rSCAN predicts that rutile-type calcium dibromide (P4<sub>2</sub>/mnm, #136) (under uniaxial strain of +2% in the [110] direction, other dimensions fixed) has a calculated electronic band gap of 4.96 eV.
MACE-MPA-0 (machine-learned potential) gives monoclinic Ge<sub>2</sub>STe (Pm, #6) (+1% equibiaxial strain in (001)) an E(ε) − E(0) of 1.333 meV/atom and an average in-plane stress (σ<sub>xx</sub> + σ<sub>yy</sub>)/2 (tensile > 0) of 0.815 GPa.
DFT (LDA) predicts that RuPtNiSi6 (P3m1) has a formation energy from the elements of -0.45 eV per atom.
DFT-PBEsol predicts that hexagonal VBaSe<sub>3</sub> (P6<sub>3</sub>/mmc, #194) (ferromagnetic configuration) has a magnetic moment of 0.15 Bohr magnetons per atom.
r2SCAN+rVV10 gives HfO2 (P42/nmc) a volume per atom of 10.8 Å^3/atom. As measured, HfO2 (P21/c) has a volume of 11.53 Å³/atom (diffraction).
DFT (LDA) gives trigonal Al<sub>2</sub>ScN<sub>3</sub> (P3m1, #156) a calculated electronic band gap of 2.84 eV.
MACE-MPA-0 (machine-learned potential) gives Bi3AlO6 (Cm) a volume per atom of 15.0 Å^3/atom.
DFT-PBEsol predicts that GaAlP2 (R3m) (remark: without LO-TO splitting) has a top zone-centre optical mode of 437 cm^-1.
DFT-PBEsol gives tetragonal NiBa<sub>2</sub>Cl<sub>4</sub>I<sub>2</sub> (I4/mmm, #139) a volume per atom of 34.1 Å^3/atom.
optB88-vdW gives cubic SnAg<sub>4</sub>Mg (F-43m, #216) (remark: doubtful: it includes the strain energy of another functional's geometry) a formation energy from the elements of -0.03 eV per atom.
PET-OMat-S (machine-learned potential) predicts that Pb4CGe3 (Amm2) (remark: without LO-TO splitting) has a top zone-centre optical mode of 393 cm^-1.
SevenNet-0 (machine-learned potential) gives orthorhombic WTiO<sub>5</sub> (Pmc2<sub>1</sub>, #26) a volume per atom of 17.0 Å^3/atom.
GFN1-xTB (tight binding) predicts that Ti2VMoN4 (Cm) (+1.2% biaxial strain in the (010) plane) has an E(ε) − E(0) of 3.531 meV/atom and an average in-plane stress (σ<sub>xx</sub> + σ<sub>yy</sub>)/2 (tensile > 0) of 4.094 GPa.
DFT-PBE predicts that cubic Co<sub>7</sub>Mg<sub>4</sub>As<sub>6</sub> (Im-3m, #229) has a magnetic moment of 0.00 Bohr magnetons per atom.
MACE-MPA-0 (machine-learned potential) predicts that B2 RuAl has a Hill-averaged shear modulus G<sub>H</sub> of 120.6 GPa, a Young's modulus (Voigt–Reuss–Hill average) of 298.6 GPa, a stiffness matrix element C11 of 354.8 GPa, a stiffness matrix element C12 of 107.8 GPa, a stiffness matrix element C44 of 118.7 GPa and a Voigt-Reuss-Hill Poisson ratio ν<sub>VRH</sub> of 0.238. Measurements on RuAl (Pm-3m) find a shear modulus of 106 GPa (polycrystal, experimental column of Table 8), a Young's modulus of 267 GPa (B2) and a Poisson's ratio of 0.28 (polycrystal, experimental column of Table 8).
vdW-DF gives orthorhombic VZnO<sub>3</sub> (Cmcm, #63) a calculated electronic band gap of 1.06 eV.
CHGNet 0.3.0 (machine-learned potential) predicts that a two-dimensional structure of NbSSe has an average in-plane Young's modulus of the sheet of 31.08 N/m.
GFN1-xTB (tight binding) predicts that rock-salt lead monotelluride (ε<sub>biax</sub> = +2% in the (001) plane, all other strains zero) has an E(ε) − E(0) of 21.78 meV/atom and an average in-plane stress (σ<sub>xx</sub> + σ<sub>yy</sub>)/2 (tensile > 0) of 5.466 GPa.
DFT-PBEsol gives orthorhombic Al<sub>4</sub>PtCoCu<sub>2</sub> (Cmmm, #65) (+2% equibiaxial strain in (100)) a distance from Pt to its farthest first-shell neighbor of 3.024 Å and a relative change in the (100) interplanar spacing of -2.623 %.
DFT-PBEsol predicts that Ta3VSe16I2 (F222) has a formation energy from the elements of -0.54 eV per atom.
DFT-PBEsol gives tetragonal PtW<sub>2</sub>Si<sub>5</sub> (P4/mmm, #123) a formation energy from the elements of 0.15 eV per atom.
DFT-PBEsol predicts that monoclinic NiTi<sub>2</sub>HfSi<sub>4</sub> (Pm, #6) (-2% equibiaxial strain in (010)) has a volume per atom of 14.1 Å^3/atom.
DFT-PBE gives rhombohedral Nb<sub>2</sub>Ti<sub>3</sub>N<sub>5</sub> (R-3m, #166) (P = 6 GPa) a volume per atom of 9.9 Å^3/atom.
DFT-PBEsol predicts that GaAlO3 (R32) (remark: doubtful: it includes the strain energy of another functional's geometry) has a formation energy from the elements of -2.48 eV per atom.